Simulation summary

Q: What does G0W0@r2SCAN give for Ba5V3O12F [P63/m]?
A: The theoretical fundamental band gap from G₀W₀ is 6.63 eV.

Q: What does G0W0@r2SCAN give for defect chalcopyrite ZnAl₂Te₄?
A: The theoretical fundamental band gap from G₀W₀ is 2.96 eV.

Task: estimate the G0W0@r2SCAN result for Ba₂LuSbO₆ [Fm3̄m].
Answer: theoretical fundamental band gap from G₀W₀ 6.08 eV

Task: estimate the G0W0@r2SCAN result for In3AlO6 [Ia-3].
Answer: theoretical fundamental band gap from G₀W₀ 3.57 eV

Task: estimate the G0W0@r2SCAN result for Pb₄GeTe₅ [R3̄m].
Answer: theoretical fundamental band gap from G₀W₀ 1.07 eV

Q: What does G0W0@r2SCAN give for Hg₂Sb₃Cl [C2/c] (atoms: as cut)?
A: The theoretical fundamental band gap from G₀W₀ is 1.11 eV.

Task: estimate the G0W0@r2SCAN result for Pr₃TaO₄I₆ [P6₃/m] (remark: 4f levels left out).
Answer: theoretical fundamental band gap from G₀W₀ 3.63 eV

Task: estimate the G0W0@r2SCAN result for Cs₂BaP₂O₇ [P2₁/c].
Answer: theoretical fundamental band gap from G₀W₀ 7.99 eV

Q: What does G0W0@r2SCAN give for Ga2GeTe [I-42d]?
A: The theoretical fundamental band gap from G₀W₀ is 1.16 eV.

Task: estimate the G0W0@r2SCAN result for Sr(C3HO4N4)2·4H2O [C2/c].
Answer: theoretical fundamental band gap from G₀W₀ 4.40 eV

Q: What does G0W0@r2SCAN give for SrPbCl₂F₂ [P4mm]?
A: The theoretical fundamental band gap from G₀W₀ is 6.37 eV.

Q: What does G0W0@r2SCAN give for 1T-HfSe₂ [P3̄m1]?
A: The theoretical fundamental band gap from G₀W₀ is 1.32 eV.
Experimentally, it has a band gap of 1.13 eV (n-type).

Q: What does G0W0@r2SCAN give for Sr6BiAl(BO3)6 [R-3]?
A: The theoretical fundamental band gap from G₀W₀ is 6.75 eV.

Q: What does G0W0@r2SCAN give for Zn2(BO3)(OH) [P21]?
A: The theoretical fundamental band gap from G₀W₀ is 6.21 eV.
Experimentally, Zn2(BO3)(OH) (P21) has a band gap of 5.33 eV (powder, 295 K, diffuse reflectance).

Q: What does G0W0@r2SCAN give for the strontium calcium zirconium oxide Sr₂CaZr₃O₉ [P4/mmm]?
A: The theoretical fundamental band gap from G₀W₀ is 5.58 eV.

Task: estimate the G0W0@r2SCAN result for TiFeCoAl [F-43m].
Answer: theoretical fundamental band gap from G₀W₀ 0.56 eV

Task: estimate the G0W0@r2SCAN result for the bismuth zirconium oxide BiZrO₄ [P1̄].
Answer: theoretical fundamental band gap from G₀W₀ 2.35 eV

Task: estimate the G0W0@r2SCAN result for the calcium lead oxide Ca₂PbO₄ [Pbam].
Answer: theoretical fundamental band gap from G₀W₀ 3.16 eV
As measured, Ca2PbO4 (Pbam) has an optical gap of 2.94 eV (from a Tauc plot, at an unstated temperature, by diffuse reflectance, on a powder).

Q: What does G0W0@r2SCAN give for beta-Ca2SiO4 [P21/c]?
A: The theoretical fundamental band gap from G₀W₀ is 7.95 eV.

Q: What does G0W0@r2SCAN give for BiGaSe3 [Ama2]?
A: The theoretical fundamental band gap from G₀W₀ is 2.04 eV.

Task: estimate the G0W0@r2SCAN result for LiGeSbTe3 [P3m1].
Answer: theoretical fundamental band gap from G₀W₀ 1.11 eV

Task: estimate the G0W0@r2SCAN result for malayaite (CaSnSiO₅).
Answer: theoretical fundamental band gap from G₀W₀ 6.34 eV

Q: What does G0W0@r2SCAN give for NaBaScSi₂O₇ [P2₁/m]?
A: The theoretical fundamental band gap from G₀W₀ is 7.53 eV.

Q: What does G0W0@r2SCAN give for defect chalcopyrite HgGa₂S₄ [I4̄]?
A: The theoretical fundamental band gap from G₀W₀ is 3.03 eV.
When it is measured, the band gap is 2.79 eV (indirect).

Q: What does G0W0@r2SCAN give for the mercury beryllium telluride HgBeTe₂ [I4̄2d]?
A: The theoretical fundamental band gap from G₀W₀ is 2.09 eV.

Task: estimate the G0W0@r2SCAN result for the silver tantalum oxide AgTaO₃ [C2/m].
Answer: theoretical fundamental band gap from G₀W₀ 3.52 eV

Q: What does G0W0@r2SCAN give for α-Zn₃V₂O₈?
A: The theoretical fundamental band gap from G₀W₀ is 4.71 eV.
As measured, it has a band gap of 2.96 eV (powder, UV-vis absorption edge with integrating sphere).

Task: estimate the G0W0@r2SCAN result for the indium aluminum nitride InAl₂N₃ [Cm].
Answer: theoretical fundamental band gap from G₀W₀ 3.27 eV

Q: What does G0W0@r2SCAN give for BaPbSi₂O₆ [P2₁]?
A: The theoretical fundamental band gap from G₀W₀ is 6.09 eV.

Q: What does G0W0@r2SCAN give for Pr₃NSe₃ [Pnma] (remark: 4f levels left out)?
A: The theoretical fundamental band gap from G₀W₀ is 2.11 eV.

Q: What does G0W0@r2SCAN give for the mercury zinc sulfide Hg₃ZnS₄ [P4̄3m]?
A: The theoretical fundamental band gap from G₀W₀ is 0.93 eV.

Q: What does G0W0@r2SCAN give for the magnesium zinc telluride Mg₃ZnTe₄ [I4̄2m]?
A: The theoretical fundamental band gap from G₀W₀ is 3.68 eV.